Mg2HgZnSe4 (space group P3m1, no. 156), in the unit cell of Mg2HgZnS4 by DFT-PBEsol → computed band gap E_g 0.9 eV
Li3Zr3Pd2PtGa3 (space group Imm2, no. 44) by DFT (r2SCAN) → average nearest-neighbor distance around Pd (CN = 8) 2.726 Å
HfSn3Zr4P2 (space group Fmmm, no. 69) by HISS → cell volume per atom 24 A^3/atom
Rh4GaAlSn2 (space group Pmmm, no. 47) by DFT (r2SCAN) → formation energy per atom -0.6 eV atom⁻¹
Ar (space group Pm-3n, no. 223), under 1.5 GPa pressure by GLLB-SC → computed band gap E_g 14.3 eV; vs observed: Ar (Fm-3m) at ambient pressure: band gap 14.15 eV
VTe2 (space group P-3m1), +1.2% shear strain between [1-100] and [0001] by HSE06+D3(BJ) → lowest optical phonon frequency at Γ (imaginary shown as negative) 105.3 cm⁻¹
Al3N2P (space group P3m1, no. 156) by HISS → C44 74.47 GPa, ν_VRH 0.256, estimated Vickers hardness (empirical correlation) 13.61 GPa, polycrystalline longitudinal sound velocity 9.627 km/s, transverse elastic wave velocity in the polycrystal 5.512 km/s, elastic-constant Debye temperature T_D 774.3 K
LaIn2NC2 (space group P-3m1, no. 164) by hybrid DFT (HSE06) → formation energy per atom 0.8 eV atom⁻¹
Si3N (space group P6_322, no. 182) by DFT-PBEsol → formation energy per atom 0.6 eV atom⁻¹
Mg2LaCu2 (space group I4/mmm, no. 139) by r2SCAN+SOC → formation energy per atom -0.1 eV atom⁻¹
RbK2F3 (space group Immm, no. 71) by PET-MAD-S 1.6 (machine-learned potential) → cell volume per atom 21 A^3/atom
TaRuGe (space group P-6m2, no. 187) by SCAN → formation energy per atom -0.4 eV atom⁻¹
Ta2V2WFe (space group P4mm, no. 99) by DFT-PBEsol → C13 160.3 GPa, C33 355.6 GPa, C44 64.68 GPa, maximum local spin moment 0.753 μ_B, ν_VRH 0.355, polycrystalline longitudinal sound velocity 4.930 km/s
AgAuHgSiSeTe3 (space group P1) by hybrid DFT (HSE06) → electron band mass 0.12 m_0
ZrS2 (space group R-3m, no. 166), -1% (0001) biaxial strain by HSE06+D3(BJ) → lowest optical phonon frequency at Γ (imaginary shown as negative) 26.41 cm⁻¹
Ti4PdAu (space group Cmmm, no. 65) by OFR2 → formation energy per atom -0.4 eV atom⁻¹
TiMoCu (space group P4/nmm) by EAM (force field) → bulk elastic modulus 141 GPa
La5Ag (space group P4/mmm, no. 123), +3% (110) biaxial strain by MS-B86bl → density of electronic states g(E) within roughly 0.2 eV on either side of the Fermi level 1.563 states/eV per atom, energy difference ΔE with respect to the unstrained lattice 5.845 meV atom⁻¹, average in-plane stress (tensile positive) 1.002 GPa
cotunnite-type ZrO2 (space group Pnma) by DFT (r2SCAN) → cell volume per atom 10 A^3/atom; vs observed: ZrO2 (P21/c): volume 11.70 Å³/atom (diffraction)
GdCo2Ge2 (space group I4/mmm, no. 139) by DFT-PBEsol (remark: not the ground state) → density of electronic states g(E) within roughly 0.2 eV on either side of the Fermi level 0.693 states/eV per atom, DOS spin polarization near E_F 7.73 %, maximum local spin moment 6.989 μ_B
chalcopyrite AgGaTe2, -0.75% strain applied along the [110] axis by GW (G0W0@HSE06) → computed minimum vertical band gap 1.431 eV; vs observed: unstrained AgGaTe2 (chalcopyrite, I-42d): band gap 1.32 eV (300 K)
CaCo2GeP (space group I4mm, no. 107) by DFT-PBEsol → lowest optical phonon frequency at Γ (imaginary shown as negative) 182.8 cm⁻¹, 300 K lattice-scattering resistivity in the basal plane 24.02 μΩ-cm, phonon-induced electrical resistivity in the c direction at 300 K 17.03 μΩ-cm, electron-phonon coupling parameter 0.228, conduction-electron mean free path at 300 K 7.219 nm
Ca3ZnO4 (space group Cmmm, no. 65) by r2SCAN+D3(BJ)-ATM → formation energy per atom -2.8 eV atom⁻¹
Mg2CuGaSe4 (space group I-42m, no. 121), +1.6% strain applied along the [110] axis by PET-OMat-S (machine-learned potential) → energy difference ΔE with respect to the unstrained lattice 1.176 meV atom⁻¹, uniaxial stress (+ tensile, − compressive) 0.925 GPa
ScVO4 (space group Cmcm, no. 63) by PET-OMAD-S+D3(BJ) (machine-learned potential) → elastic-constant Debye temperature T_D 535.5 K
In6GaP4As3 (space group R3m, no. 160) by DFT-PBEsol → cell volume per atom 26 A^3/atom
NaHSe (space group C2) by DFT (r2SCAN) (remark: doubtful) → orientationally averaged effective hole mass (harmonic average) 1.443 m_0
CsKBrI (space group R3m, no. 160), +2% [0001] uniaxial strain, lateral dimensions fixed by DFT (r2SCAN) (remark: without LO-TO splitting) → highest Γ-point phonon frequency 110 cm⁻¹
Al2Ga2P2NSb (space group Pmm2) by DFT (r2SCAN) → ρ 4.246 g/cm3, avg. NN distance r_NN 2.210 Å, length of lattice vector a 3.730 Å, unit-cell parameter b 7.783 Å, lattice constant c 5.270 Å, average nearest-neighbor distance at the 4-coordinate N site 2.035 Å
HfPdGe (space group P-6m2) by PBEsol+DMFT → maximum dynamically screened moment of a d shell in the paramagnetic state 0.000 μ_B, maximum equal-time d-shell moment 0.787 μ_B, m*/m_band 1.007
Ba3Pb2SnS6 (space group C2, no. 5) by DFT (r2SCAN) → cell volume per atom 30 A^3/atom
Fe3Rh4Ge (space group P4/mmm, no. 123), under 8 GPa pressure by hybrid DFT (HSE06) → cell volume per atom 13 A^3/atom